{"compound": "Be2ZnTe3", "space_group": "No. 186", "method": "r2SCAN meta-GGA", "calculated electronic band gap [eV]": 2.30}
{"compound": "Ta2HfSb", "space_group": "No. 63", "system": "no spin", "method": "r2SCAN meta-GGA", "calculated electronic band gap [eV]": 0.00}
{"compound": "SiOS", "space_group": "No. 20", "method": "HSE06 hybrid DFT", "calculated electronic band gap [eV]": 4.40}
{"compound": "GaMg2BiO6", "space_group": "No. 146", "method": "HSE06 hybrid DFT", "calculated electronic band gap [eV]": 2.71}
{"compound": "ordered Ra2BaHf2.5Ti0.5O9", "space_group": "No. 164", "method": "DD-r2SCANH with spin-orbit coupling", "calculated electronic band gap [eV]": 5.01}
{"compound": "ErCl3", "space_group": "No. 12", "method": "r2SCAN meta-GGA", "remark": "4f levels left out", "calculated electronic band gap [eV]": 5.39}
{"compound": "In3BiPbTl2S8", "space_group": "No. 12", "method": "r2SCAN meta-GGA", "calculated electronic band gap [eV]": 0.15}
{"compound": "MoAlO3", "space_group": "No. 8", "method": "HSE06 hybrid DFT", "calculated electronic band gap [eV]": 2.87}
{"compound": "Ba4SbPO", "space_group": "No. 107", "method": "r2SCAN+rVV10", "calculated electronic band gap [eV]": 0.91}
{"compound": "CuCl2", "space_group": "Pbam", "method": "HSE06 hybrid DFT", "calculated electronic band gap [eV]": 2.10}
{"compound": "SnS", "space_group": "No. 160", "method": "HSE06 hybrid DFT", "calculated electronic band gap [eV]": 0.27, "measured": "SnS (orthorhombic layered, Pnma): band gap = 1.15 eV (80 K, optical absorption)"}
{"compound": "Ac3LaSi3", "space_group": "No. 161", "method": "HSEsol", "calculated electronic band gap [eV]": 0.00}